First-principles data

Task: estimate the PET-OMat-S (machine-learned potential) result for dimanganese nitride (space group Pnnm, #58).
Answer: bulk modulus 126 GPa

Task: estimate the PBEsol result for Co4CuSe8 (space group F-43m).
Answer: density of states within about 0.4 eV of the Fermi level 0.541 states/eV per atom

Q: What does r2SCAN give for Bi3O2Sr7 (space group I4/mmm, #139)?
A: The theoretical band gap is 0.00 eV.

Task: estimate the PET-OMat-S (machine-learned potential) result for ordered AgGaS0.5Se1.5 (space group P1, #1) (P1 order with 50% unlike pairs).
Answer: formation energy -0.35 eV/atom

Q: What does SevenNet-0 (machine-learned potential) give for Lu3O (space group P6_3/mcm, #193)?
A: The elastic constant C44 is 41.17 GPa, the Poisson's ratio (Hill average) is 0.373, the longitudinal speed of sound in a polycrystal is 5.114 km/s, the transverse speed of sound in a polycrystal is 2.304 km/s and the elastic Debye temperature is 271.5 K.

Task: estimate the AM05 result for Nb2Se8VW (space group Cmmm, #65).
Answer: density of states within about 0.4 eV of the Fermi level 0.740 states/eV per atom, spin polarisation near the Fermi level 13.66 % and largest spin moment on one atom 1.405 μB

Measurements on Sr2RuO4 (I4/mmm) at ambient pressure find a volume of 13.75 Å³/atom (diffraction).
Q: What does MS1 give for K2NiF4-type distrontium ruthenate (at 10 GPa)?
A: The volume is 13.0 Å³/atom.

Task: estimate the PBEsol+DMFT result for A15 V3Pb (space group Pm-3n).
Answer: largest lasting moment of a d shell in the paramagnet 0.438 μB, largest instantaneous moment of a d shell 1.986 μB and mass enhancement of the quasiparticles 1.483

Task: estimate the PBEsol result for CoPt2 (space group I4/mmm).
Answer: density 18.23 g/cm³, mean distance to the nearest neighbour 2.597 Å, lattice constant a 2.699 Å, lattice constant c 11.23 Å and mean distance from the Pt site to its 12 nearest neighbours 2.709 Å

Task: estimate the PBEsol result for AgF3Rb (space group I4/mcm, #140).
Answer: density of states within about 0.4 eV of the Fermi level 0.265 states/eV per atom

Task: estimate the PBEsol result for CaMgP4Si2 (space group I-4, #82).
Answer: formation energy -0.51 eV/atom

Task: estimate the MACE-MPA-0+D3(BJ) (machine-learned potential) result for CaO5S2 (space group C2/c, #15).
Answer: volume 15.7 Å³/atom

Q: What does r2SCAN+D3(BJ) give for S2Se2SnTi (space group P-3m1, #164)?
A: The volume is 22.6 Å³/atom.

Q: What does HSE06+BSE give for GeIO6Sc (space group P312, #149) (on the lattice of ScPbIO6)?
A: The reflectance at 589 nm is 16.57 % and the refractive index at 589 nm is 2.373.

As measured, HfN (Fm-3m) has a band gap of 0 eV (a metal, no gap).
Q: What does GW (G0W0@PBE) give for HfN (space group P63/mmc)?
A: The theoretical band gap is 0.00 eV.

Q: What does r2SCAN+rVV10 give for SSe2 (space group P1, #1) (-1.2% biaxial strain in the (001) plane)?
A: The mean electron effective mass is 0.36 m_e.

Task: estimate the HSE06 result for Na2PbI4 (space group Imma) (Imma order with 46% unlike pairs).
Answer: density 4.542 g/cm³, mean distance to the nearest neighbour 3.196 Å, lattice constant a 9.349 Å, lattice constant b 9.386 Å and lattice constant c 12.68 Å

Q: What does optB88-vdW give for FeGa2Zr2 (space group P4/mbm, #127) (on the lattice of FeTi2Ga2)?
A: The net magnetic moment is 0.11 μB/atom.

Q: What does r2SCAN give for CoRu7W2 (space group P3m1, #156)?
A: The net magnetic moment is 0.11 μB/atom.

Task: estimate the rev-vdW-DF2 result for MoS4V (space group R3m, #160).
Answer: formation energy -1.04 eV/atom

Task: estimate the AM05 result for manganese tetraboride (space group Pnnm, #58) (+2.25% uniaxial strain along [100]).
Answer: net magnetic moment 0.10 μB/atom

Q: What does HSE06 give for C2N2TiW3 (space group P3m1, #156)?
A: The theoretical band gap is 0.00 eV.

Q: What does DD-PBE0 give for LaMg2O6Sb (space group R3, #146)?
A: The theoretical band gap is 5.49 eV.

Task: estimate the r2SCAN result for Cs2ZnSi (space group Cmcm) (-1% biaxial strain in the (001) plane) (remark: doubtful).
Answer: mean electron effective mass 0.49 m_e

Q: What does PBEsol give for Cr3Se4 (space group R-3, #148)?
A: The volume is 17.7 Å³/atom.

Q: What does r2SCAN+rVV10 give for ordered Hf0.8Zr0.2S0.2Te1.8 (space group Cm, #8)?
A: The lattice constant a is 24.51 Å, the lattice constant b is 3.938 Å, the lattice constant c is 9.609 Å, the density is 7.266 g/cm³, the mean distance to the nearest neighbour is 2.810 Å and the β of the conventional cell is 101.9 °.

Task: estimate the SevenNet-0 (machine-learned potential) result for Hf4MoSi3 (space group I4/mcm).
Answer: volume 17.3 Å³/atom

Q: What does HSE06 give for yttrium oxytungstate (space group C2/m, #12)?
A: The theoretical band gap is 3.41 eV.

Q: What does PBEsol give for SrAs2Se3S (space group P1) (P1 order with 59% unlike pairs)?
A: The volume is 27.5 Å³/atom.

Experiment gives Ni3Sn (Fm-3m) a volume of 13.37 Å³/atom (diffraction).
Task: estimate the SevenNet-l3i5 (machine-learned potential) result for Ni3Sn (space group I4/mmm, #139).
Answer: volume 13.0 Å³/atom

Q: What does MACE-MPA-0 (machine-learned potential) give for LuN2Y (space group P-3m1, #164) (at 8 GPa)?
A: The volume is 13.5 Å³/atom.

Q: What does r2SCAN give for Ag5Ni3Pt (space group Imm2, #44) (no spin) (remark: doubtful: it includes the strain energy of another functional's geometry)?
A: The energy relative to the ferromagnetic start is 61.18 meV per Ni atom.